Calculated properties

| Formula | Symmetry | Case | Functional | Remark | Result | observed |
|---|---|---|---|---|---|---|
| Zr7C3N4 | R-3m | - | PET-MAD-S 1.6 (machine-learned potential) | without LO-TO splitting | highest phonon wavenumber at q = 0 (without LO–TO splitting) 590 cm^-1 | - |
| niobium diarsenide | C2/m, no. 12 | biaxially strained by +1.2% in the (001) plane | DFT-PBEsol | - | V/N 18 Å³ per atom | unstrained NbAs2 (C2/m): volume = 18.01 Å³/atom (295 K, diffraction) |
| Al7 As4 P1 Sb2 | R3m, no. 160 | - | BEEF-vdW | - | incompressibility 62 GPa | - |
| HfVSn2S8 (hafnium vanadium tin sulfide) | P3m1, no. 156 | in the ferromagnetic phase | HSE06+D3(BJ) | doubtful | calculated band gap 0.3 eV | - |
| C14H8S6 | P21/c | at 2 GPa | HSE06+D3(BJ) | - | calculated min. direct gap 1.883 eV; mh* (harmonic average over directions) 1.752 mₑ | - |
| KAc2OsSe6 (potassium actinium osmium selenide) | Fm-3m, no. 225 | - | DFT-HSE06 | - | magnetization M 0.3 Bohr magnetons per atom | - |
| Mo1 S2 Se2 Ta1 | P-6m2, no. 187 | biaxially strained by +1.6% in the (0001) plane | rev-vdW-DF2 | - | V/N 20 Å³ per atom | - |
| IrCo6 | R-3m | - | PBEsol+DMFT | - | largest lasting magnetic moment of any d shell in the paramagnetic regime 0.913 μB; max. instantaneous d moment 1.669 μB; quasiparticle mass enhancement 2.289 | - |
| intermetallic FeCoAl2 | P4/mmm, no. 123 | - | SCAN+rVV10 | doubtful | formation energy -0.5 eV atom⁻¹ | - |
| C6H16Ga2Cl4N2 | P-1, no. 2 | - | r²SCAN+D3(BJ) | - | mh* (harmonic average over directions) 2.566 mₑ | - |
| intermetallic Ni3Ag | I4/mmm, no. 139 | - | HSE12s | - | calculated band gap 0.0 eV | - |
| CsYO2 (cesium yttrium oxide) | P63/mmc, no. 194 | under 10 GPa | DFT-r2SCAN | - | calculated band gap 3.4 eV | - |
| Cs5CoSeO2 | P4/mmm | - | DFT-r2SCAN | - | highest spin magnetic moment among all atomic sites 1.860 μB | - |
| C24H15F6O8NS8 | P-1, no. 2 | - | DFT (LDA) | - | calculated band gap 0.4 eV | - |
| Ni2Te (nickel telluride) | P63/mmc, no. 194 | - | DFT-PBEsol | - | incompressibility 135 GPa | - |
| ordered ZnHf0.5Zr0.5N2 | P2/m, no. 10 | - | TASK | doubtful | mh* (harmonic average over directions) 0.572 mₑ | - |